Computed values

compound	space group	system	functional	remark	result	lab value
A15 Mo<sub>3</sub>Al	No. 223	-	PET-OMAD-S (machine-learned potential)	-	mean atomic volume 14.9 Å³/atom	-
vacancy-ordered double perovskite Cs<sub>2</sub>SnI<sub>6</sub>	-	-	PBE	-	mean atomic volume 48.6 Å³/atom	volume 43.67 Å³/atom (293 K, diffraction)
6H-SiC	No. 186	-	WC	doubtful: it includes the strain energy of another functional's geometry	energy difference ΔE with respect to the R3m phase -0.01 meV/atom	-
intermetallic SrCa<sub>6</sub>Pb	No. 123	-	LDA	-	mean atomic volume 34.7 Å³/atom	-
ordered Zr<sub>0.25</sub>Ti<sub>0.75</sub>O<sub>2</sub>	No. 12	pressure: 3 GPa	PET-OMAD-S (machine-learned potential)	-	mean atomic volume 10.7 Å³/atom	-
Cd<sub>4</sub>SSe<sub>2</sub>Te	No. 156	-	PBE	-	G<sub>Hill</sub> 13.99 GPa; Young's modulus (Voigt–Reuss–Hill average) 37.90 GPa; elastic stiffness c11 62.92 GPa; elastic stiffness c12 36.17 GPa; elastic stiffness c13 30.19 GPa; elastic stiffness c33 71.80 GPa	-
Ba<sub>2</sub>GaSbO<sub>6</sub>	No. 123	-	MACE-MPA-0 (machine-learned potential)	-	ΔH<sub>f</sub> -2.28 eV per atom	-
lithium gold oxide (LiAuO)	No. 70	-2.25% strain along [100], no Poisson relaxation	optB88-vdW	doubtful: it relaxed to a cell whose proportions differ from the given one's by over 8%	calculated energy band gap 0.56 eV	-
tungsten oxide (WO<sub>2</sub>)	-	nanosheet	r²SCAN	-	mean nearest-neighbour (NN) spacing 2.035 Å; thickness excluding van der Waals radii 2.451 Å; lattice parameter a 2.815 Å; mean distance d<sub>avg</sub> of the 3 nearest atoms from the O site 2.035 Å	-
ordered Sn<sub>0.5</sub>Ge<sub>0.5</sub>	No. 25	-1% [010] uniaxial strain	PBE	-	lattice parameter a 4.388 Å; unit-cell parameter b 4.347 Å; c-axis lattice parameter 12.49 Å; crystallographic density D<sub>x</sub> 5.335 g cm⁻³; mean nearest-neighbour (NN) spacing 2.654 Å; minimum first-shell distance around Sn 2.676 Å	-
ordered In<sub>0.5</sub>Ga<sub>0.5</sub>S	No. 187	-2.25% strain along [1-100], no Poisson relaxation	PBE+D3(BJ)	-	m<sub>h</sub>* (harmonic average over directions) 0.364 m₀; strain energy 3.862 meV/atom; uniaxial stress (+ tensile, − compressive) -2.104 GPa	-
ordered TiGe<sub>0.5</sub>Si<sub>1.5</sub>	No. 21	+2.4% [001] uniaxial strain	PBE	-	lattice parameter a 4.858 Å; unit-cell parameter b 8.633 Å; c-axis lattice parameter 8.577 Å; crystallographic density D<sub>x</sub> 4.665 g cm⁻³; mean nearest-neighbour (NN) spacing 2.569 Å; minimum first-shell distance around Ge 2.577 Å	-
Ga2AlSb3	I-4m2	-	r²SCAN+D3(BJ)	-	v<sub>t</sub> (polycrystal) 2.589 km s⁻¹; θ<sub>D</sub> from the mean sound velocity 280.1 K	-
Ga<sub>2</sub>Al<sub>2</sub>N<sub>3</sub>Sb	No. 156	-	PBE	-	mean atomic volume 15.1 Å³/atom	-
intermetallic Zr<sub>3</sub>RhCo<sub>2</sub>Tl<sub>3</sub>	No. 190	-	PBE	-	maximum spin magnetic moment on a single atom 0.000 Bohr magnetons	-
indium gallium aluminum oxide (In<sub>2</sub>GaAlO<sub>6</sub>)	No. 187	-	SevenNet-l3i5 (machine-learned potential)	-	mean atomic volume 11.6 Å³/atom	-
B3 TiC	-	-	HSE03	-	calculated min. direct gap 0.915 eV	-
platinum cobalt germanide (Pt<sub>4</sub>Co<sub>2</sub>Ge<sub>3</sub>)	No. 38	biaxially strained by +1% in the (001) plane	PBE	-	total magnetic moment per atom 0.18 μ_B/atom	-
lead titanium oxide (PbTiO<sub>3</sub>)	No. 38	cell parameters taken from PbZrO<sub>3</sub>	B3LYP	-	calculated min. direct gap 4.407 eV	-
GaAlNAs	No. 156	-	LAK	-	density of electronic states g(E) within roughly 0.2 eV on either side of the Fermi level 0.073 states/eV per atom	-
hafnium tantalum nitride (HfTaN<sub>2</sub>)	No. 187	pressure: 8 GPa	SevenNet-0 (machine-learned potential)	-	lowest q = 0 optical phonon frequency ν<sub>opt</sub> (minus sign if imaginary) 105.7 cm^-1	-
chalcopyrite AgGaSe2	I-42d	-1.2% biaxial strain in the (001) plane	PBE	-	mean atomic volume 25.6 Å³/atom	unstrained AgGaSe2 (I-42d): volume 24.26 Å³/atom (diffraction)
fluorite TiO<sub>2</sub>	-	-	PBE+U	-	calculated min. direct gap 2.355 eV	TiO2 (anatase, I41/amd): smallest direct gap 3.98 eV (experiment quoted from earlier work)
Mo<sub>2</sub>SSe<sub>2</sub>Te	No. 156	biaxially strained by +1% in the (0001) plane	rev-vdW-DF2	-	strain component in the direction normal to (0001) -0.453 %	-